DFT results

Formula, Space group, Functional, Remark, Result, lab value
Ti-Ni-Zn compound Ti12NiZn3, P4/mmm, DFT-r2SCAN, -, field gradient Vzz (Ni) 0.35 ×10²¹ V/m²; field gradient's asymmetry (Ni) 0.00; quadrupole coupling size (Ni) 1.38 MHz; highest NQR line (Ni) 0.692 MHz, -
lanthanum silver fluoride LaAg3F6, P2_1/c, r2SCAN+SOC, -, valence spin splitting 0.00 meV; valence spin splitting coefficient α 0.00 eV Å; conduction spin splitting 0.00 meV; conduction spin splitting coefficient α 0.00 eV Å, -
Ca-Mg-Au-Al compound CaMg2Au2Al2, R-3m, DFT-r2SCAN, -, wavelength (dip in reflectance) 540 nm; reflectance (dip in reflectance) 36 %, -
Y-Au-Zn-Al compound Y2Au4Zn3Al, P-4m2, DFT-r2SCAN, -, formation energy -0.60 eV per atom, -
La3AuSiS7, P6_3, DFT-r2SCAN, -, "electrons per atom (filled shells, S 3p) 4.7; band centre from the valence band top (filled shells, S 3p) -2.46 eV", -
Ta2MoTe2S4, P3m1, r2SCAN+rVV10, -, density 7.05 g/cm³, -
Mg-Zn-In compound Mg2ZnIn, P4/mmm, DFT-r2SCAN, -, mean Bader charge (Mg) 1.46 e; mean Bader charge (Zn) -1.21 e; mean Bader charge (In) -1.71 e, -
Y-Mg-Zr compound YMgZr, Pmmn, DFT-r2SCAN, -, formation energy 0.03 eV per atom, -
C6H4AgNO2, P21/c, r2SCAN+rVV10, -, hole mass (at 5° from [10−1]) 2.5 m_e; hole mass (at 6° from [101]) 3.6 m_e; hole mass (along b) 13 m_e, -
sodium gold oxide Na5AuO3, C2/m, DFT-r2SCAN, -, energy above hull 24 meV/atom; cohesive energy 3.15 eV/atom; density 4.39 g/cm³; formation energy with spin-orbit coupling -1.227 eV/atom, -
lanthanum nickel gallium silicide La2Ni6GaSi, C2/m, DFT-r2SCAN, -, formation energy -0.44 eV per atom, -
cerium thulium sulfide CeTmS3, P2_1/m, DFT-r2SCAN, 4f levels left out, theoretical band gap 0.07 eV, "CeTmS3 (Pnma): optical gap 1.3 eV (roughly, at an unstated temperature, by diffuse reflectance)"
TlPbTeI, R3m, DFT-r2SCAN, -, r2SCAN gap without the coupling 1.24 eV, -
barium zinc sulfide Ba2ZnS3, Pnma, r2SCAN+rVV10, -, shear modulus 28.5 GPa; Young's modulus 71.4 GPa; Poisson ratio 0.25; density 4.58 g/cm³; hydrostatic bulk modulus 48.5 GPa; universal anisotropy index 0.22, "density 4.5 g/cm³ (orthorhombic, experimental)"
copper tin bromide CuSnBr3, C2/m, DFT-HSE06, -, theoretical band gap 2.57 eV, -
strontium lanthanum chromium oxide Sr3LaCr2O8, Amm2, r2SCAN+U, -, electron mass (along b) 1.5 m_e; electron mass (along a) 1.5 m_e, -
SrTaF7, P21/m, r2SCAN+SOC, -, valence spin splitting 0.00 meV; valence spin splitting coefficient α 0.00 eV Å; conduction spin splitting 0.00 meV; conduction spin splitting coefficient α 0.00 eV Å, -
La2YMg3Ir2Pt, Amm2, DFT-r2SCAN, -, states at the Fermi level 0.51 per eV per atom, -
Ba2AgSbO6, I4/m, DFT-r2SCAN, -, distance to the next valence band 0.00 eV, -
Rh-Pt-Ga-Al compound RhPtGaAl, P4mm, DFT-r2SCAN, elastically unstable, density 11.7 g/cm³, -
ordered CsSr0.5Ca0.5F3, P4/mmm, DFT-r2SCAN, -, mean electron effective mass 0.47 electron masses, -
gallium technetium oxide GaTc3O12, R3c, DFT-r2SCAN, -, hole mass (in the ab plane) 12 m_e; hole mass (along c) 22 m_e, -
Tl3TiSb3S8, R-3m, r2SCAN+rVV10, -, mean Bader basin volume (Tl) 29.6 Å³; mean Bader basin volume (Ti) 9.5 Å³; mean Bader basin volume (Sb) 19.6 Å³; mean Bader basin volume (S) 27.2 Å³, -
K3NS2O6·H2O, P-1, DFT-r2SCAN, -, volume 13.9 Å³ per atom, volume 14.07 Å³/atom (diffraction)